Measurements on CaIrO3 (Cmcm) find a saturation moment per atom of 0.008 μB (polycrystal, 5 K, SQUID magnetometry). Calculations on CaIrO<sub>3</sub> in R-3, no. 148 with DFT (PBEsol) yield a magnetization M of 0.13 μB per atom.
With v2-sregTM, we obtain for CoCuPt<sub>2</sub> in I4/mmm, no. 139 a magnetization M of 0.60 μB per atom.
With DFT (PBEsol), we obtain for AgCoHf<sub>4</sub> in P4/mmm, no. 123 a magnetization M of 0.07 μB per atom.
Calculations on the (110) surface plane of AlCoCuIr in F-43m, no. 216 (6.2 Å slab) with DFT (r2SCAN) yield a magnetization M of 0.45 μB per atom.
With DFT (r2SCAN), we obtain for Hf<sub>2</sub>In<sub>2</sub>MnS<sub>6</sub> in C2/m, no. 12 a magnetization M of 0.45 μB per atom.
With PBEsol+SOC, we obtain for the (110) surface plane of Fe<sub>3</sub>Pd<sub>5</sub> in P4/mmm, no. 123 (3.8 Å slab) a magnetization M of 1.41 μB per atom.
With HSEsol, we obtain for a (101)-cut slab of Al<sub>4</sub>Cr (~12 Å thick ({215} of the parent tetragonal lattice), outermost Al replaced by In) a magnetization M of 0.58 μB per atom.
Calculations on the (001) surface plane of Mo<sub>2</sub>O<sub>6</sub>V in P4<sub>2</sub>/mnm, no. 136 (16.6 Å slab) with AM05 (remark: doubtful: the cell's symmetry or starting geometry may have kept it from a lower structure) yield a magnetization M of 0.14 μB per atom.
Calculations on the (11-20) surface plane of CrNaSe<sub>2</sub> in R3m, no. 160 (5.6 Å slab) with DFT (LDA) yield a magnetization M of 0.75 μB per atom.
Calculations on the (110) surface plane of Al<sub>5</sub>Fe<sub>4</sub>Ir in P4/mmm, no. 123 (8.2 Å slab) with hybrid DFT (HSE06) yield a magnetization M of 1.05 μB per atom.
With WC, we obtain for Ta3NbCo8Ga4 in Pm-3m a magnetization M of 0.50 μB per atom.
With DFT (PBEsol), we obtain for CoMn<sub>2</sub>Zn in F-43m, no. 216 (remark: doubtful) a magnetization M of 0.28 μB per atom.
Calculations on the (10-10) surface plane of HfMnSb<sub>2</sub> in P-3m1, no. 164 (13.7 Å slab) with DFT (PBEsol) yield a magnetization M of 0.87 μB per atom.
With DFT (PBEsol), we obtain for AlIrMn<sub>2</sub> in F-43m, no. 216 (remark: doubtful) a magnetization M of 0.50 μB per atom.
With DFT (PBEsol), we obtain for CoFe<sub>5</sub>Ni<sub>4</sub> in P4/m, no. 83 a magnetization M of 1.65 μB per atom.
Calculations on AlO<sub>3</sub>V in P2<sub>1</sub>/m, no. 11 with DFT (PBEsol) (remark: not the ground state) yield a magnetization M of 0.40 μB per atom.